Computed values

As2SeS2 (Cm) / r2SCAN+rVV10 / atomic volume 26.8 A^3/atom
KLiFe2O4 (P21) / r2SCAN meta-GGA / largest atom-resolved magnetic moment 3.52 μB / magnetisation μ0M 0.00 T / energy gain of the FM state over the most stable alternative spin configuration -423 meV per magnetic atom
Zr2Ta6C7 (Fm-3m) / r2SCAN meta-GGA / atomic volume 12.2 A^3/atom
Li2BN2 (Immm) / r2SCAN meta-GGA / magnetic moment per atom 0.00 μB/atom
SrCa2H4Te (P4/mmm) / r2SCAN meta-GGA / magnetic moment per atom 0.00 μB/atom
Li2TiN2 (P-3m1) / r2SCAN meta-GGA / shear modulus G 126.8 GPa / modulus of elasticity in tension 290 GPa
Sr2Ta3O9 (P4/mbm) / r2SCAN meta-GGA / magnetic moment per atom 0.00 μB/atom
V2MnCoB4 (Pmm2) / r2SCAN meta-GGA / D_calc 6.20 g cm⁻³ / atomisation energy per atom 5.81 eV per atom / total density of states (TDOS) at EF 0.41 per eV per atom
Y2GeI2 (P-3m1) / r2SCAN+rVV10 / atomic volume 32.6 A^3/atom
Cs2CuCrCl6 (Fm-3m) / r2SCAN+U / magnetic moment per atom 0.00 μB/atom
GaSi3P (Cc) / HSE06 hybrid DFT / computed Eg 1.24 eV
NaPtBi (P213) / HSE06 hybrid DFT / computed Eg 0.00 eV
tetragonal LaOCl (P4/nmm) / r2SCAN meta-GGA / atomic volume 19.6 A^3/atom; vs experiment: volume 19.46 Å³/atom (diffraction)
Co2(AsO4)F (I41/amd) / r2SCAN+U / largest atom-resolved magnetic moment 2.62 μB / magnetisation μ0M 0.00 T / energy gain of the FM state over the most stable alternative spin configuration -11 meV per magnetic atom
CuMn2F6 (P2/c) / r2SCAN+U / largest atom-resolved magnetic moment 4.24 μB / magnetisation μ0M 0.89 T / energy gain of the FM state over the most stable alternative spin configuration -34 meV per magnetic atom
Mn4F15 (P1) / r2SCAN+U (remark: the magnetic order is undecided) / magnetic moment per atom 0.68 μB/atom